Calculated properties

HSE06 gives potassium uranate (space group I4/mmm) a computed direct band gap of 4.14 eV, a computed band gap with SOC of 3.28 eV, a volumetric mass density of 5.08 g/cm3 and a formation energy with respect to competing phases of -61 meV per atom.
HSE06 gives Ca3Sn2O7 (space group Cmc21) a computed direct band gap of 4.52 eV, a computed band gap with SOC of 4.50 eV, a volumetric mass density of 5.00 g/cm3 and a formation energy with respect to competing phases of 22 meV per atom.
r2SCAN+U gives thallium iron oxide (TlFeO3) (space group Pnma) a computed direct band gap of 1.07 eV.
r2SCANh gives Bi2Si2O7 (space group C2/m) a computed direct band gap of 3.49 eV, a computed band gap with SOC of 2.97 eV, a volumetric mass density of 6.42 g/cm3 and a formation energy with respect to competing phases of 60 meV per atom.
HSE06 predicts that gallium(III) sulfide (space group C2/c) has a computed direct band gap of 1.18 eV and a computed band gap with SOC of 0.87 eV. In experiments on Ga2S3 (Cc), the band gap is 3.4 eV and the band gap is 3.2 eV.
HSE06 gives lithium tin selenide (Li2Sn2Se3) (space group C2/m) a computed direct band gap of 0.97 eV and a computed band gap with SOC of 0.41 eV.
HSE06+D3 gives barium copper selenide (BaCu2Se2) (space group Pnma) a computed direct band gap of 1.72 eV, a computed band gap with SOC of 1.66 eV, a volumetric mass density of 6.81 g/cm3 and a formation energy with respect to competing phases of -51 meV per atom. When BaCu2Se2 (Pnma) is measured, the band gap is 1.63 eV (diffuse reflectance) and the band gap is 1.8 eV (powder, 295 K, diffuse reflectance).
HSE06 predicts that MgZn3S4 (space group P-43m) has a computed direct band gap of 3.63 eV. Experimentally, Zn0.75Mg0.25S (alloy, P63mc) has a band gap of 3.95 eV (film, 300 K, optical transmission).
HSE06 predicts that calcium niobium oxide (Ca4Nb2O9) (space group P2_1/c) has a computed direct band gap of 4.99 eV.
HSE06 gives BiAlTeCl4 (space group I-4) a computed direct band gap of 2.88 eV and a computed band gap with SOC of 1.40 eV.
r²SCAN predicts that Ba4Sr2Y3Sb3O18 (space group P1) has a computed direct band gap of 4.73 eV.
HSE06 gives Mg3TeSe2 (space group Cc) a computed direct band gap of 3.21 eV and a computed band gap with SOC of 3.05 eV.
HSE06 predicts that Pt4SeS3 (space group P-4m2) has a computed direct band gap of 1.63 eV, a volumetric mass density of 10.26 g/cm3 and a formation energy with respect to competing phases of 11 meV per atom.
HSE06 predicts that sodium tin nitride (NaSnN) (space group P6_3mc) has a computed direct band gap of 2.24 eV.
HSE06 predicts that lanthanum oxytelluride (space group I4/mmm) has a computed direct band gap of 3.05 eV and a computed band gap with SOC of 2.58 eV.
HSE06 gives indium tin selenide (In2SnSe) (space group I-42d) a computed direct band gap of 0.13 eV.
HSE06 predicts that wurtzite GaN (space group P63mc) has a computed direct band gap of 3.21 eV, a volumetric mass density of 6.11 g/cm3 and a formation energy with respect to competing phases of -554 meV per atom. In the lab, it shows a band gap of 3.45 eV (wurtzite, 298 K) and a density of 6.11 g/cm³.
HSE06 gives lead vanadate fluorapatite (Pb5V3O12F) a computed direct band gap of 4.25 eV.
HSE06 gives rhombohedral GST-427 a computed direct band gap of 0.54 eV and a computed band gap with SOC of 0.28 eV.
HSE06 predicts that In2W3O12 (space group Pbcn) has a computed direct band gap of 6.18 eV.
r²SCAN gives tetragonal yttrium pyrogermanate a computed direct band gap of 4.69 eV.
HSE06+D3 gives Te2O3F2 (space group P-1) a computed direct band gap of 4.88 eV, a computed band gap with SOC of 4.70 eV, a volumetric mass density of 5.67 g/cm3 and a formation energy with respect to competing phases of -17 meV per atom.
r2SCAN+rVV10 predicts that magnesium cadmium telluride (Mg2CdTe3) (space group Cc) has a computed direct band gap of 2.40 eV.
HSE06 gives barium gallium oxide (BaGa4O7) (space group C2/c) a computed direct band gap of 4.25 eV, a computed band gap with SOC of 4.25 eV, a volumetric mass density of 4.85 g/cm3 and a formation energy with respect to competing phases of -8 meV per atom.
HSE06 predicts that cesium thulium zinc telluride (CsTmZnTe3) (space group Cmcm) (remark: 4f levels left out) has a computed direct band gap of 2.11 eV.
GGA-PBEsol gives KBiTe2 (space group R-3m) a computed direct band gap of 1.26 eV and a computed band gap with SOC of 0.47 eV.
r2SCAN+U gives inverse spinel NiFe2O4 (space group Imma) a computed direct band gap of 2.35 eV.
r2SCAN+U predicts that erbium manganese molybdenum oxide (Er8Mn3Mo5O28) (space group C2) (remark: 4f levels left out) has a computed direct band gap of 0.76 eV.
HSE06 predicts that KCaP (space group P4/nmm) has a computed direct band gap of 2.63 eV.
HSE06 gives ScAlN2 (space group Pna21) a computed direct band gap of 4.32 eV, a volumetric mass density of 3.44 g/cm3 and a formation energy with respect to competing phases of 176 meV per atom.
HSE06 predicts that MgBeTe2 (space group I-42d) has a computed direct band gap of 2.89 eV and a computed band gap with SOC of 2.61 eV.
HSE06 predicts that Rb2Cu2SnTe4 (space group Fmm2) has a computed direct band gap of 0.96 eV and a computed band gap with SOC of 0.77 eV.